DFT results

C18H13N3O3 in P-1 was studied in r2SCAN+rVV10, where its volume equals 9.5 Å³ per atom. Br6Li2U in C2/m was studied in r2SCAN+U, where its volume equals 30.2 Å³ per atom. AlINiO6 in P4_2nm was studied in r2SCAN meta-GGA, where its volume equals 10.0 Å³ per atom. Within r2SCAN meta-GGA, CuRh3 in I4/mmm is found to have a volume of 13.2 Å³ per atom. Within r2SCAN meta-GGA, CaIr4Sn6 in I-42m is found to have a volume of 21.5 Å³ per atom. As4Ba3Cd2 in C2/m was studied in r2SCAN+rVV10, where its volume equals 29.4 Å³ per atom. As measured, As4Ba3Cd2 (C2/m) has a volume of 29.56 Å³/atom (296 K, diffraction). Within r2SCAN meta-GGA, gamma0-lithium magnesium orthosilicate is found to have a volume of 10.4 Å³ per atom. In the lab, it shows a volume of 10.51 Å³/atom (diffraction). AlY in Pm-3m was studied in r2SCAN meta-GGA, where its volume equals 23.4 Å³ per atom. Ba4GaBi8 in Pmm2 was studied in r2SCAN+rVV10, where its volume equals 35.6 Å³ per atom. Within r2SCAN+rVV10, BiCdCsI6 in P312 is found to have a volume of 49.2 Å³ per atom. Bi5InTi3 in P6/mmm was studied in r2SCAN+rVV10, where its volume equals 28.0 Å³ per atom. Within r2SCAN meta-GGA, F6KScSn in P3 is found to have a volume of 16.0 Å³ per atom. Li4Nb3O16Sb2V3 in Cm was studied in r2SCAN+U, where its volume equals 11.9 Å³ per atom. Al12Mg3Zn in P4/mmm was studied in r2SCAN meta-GGA, where its volume equals 16.9 Å³ per atom. Within r2SCAN meta-GGA, Ag3CaSn4Sr2 in P-4m2 is found to have a volume of 27.4 Å³ per atom. Within r2SCAN+rVV10, Br2Cs2ITl in I4/mmm is found to have a volume of 45.2 Å³ per atom.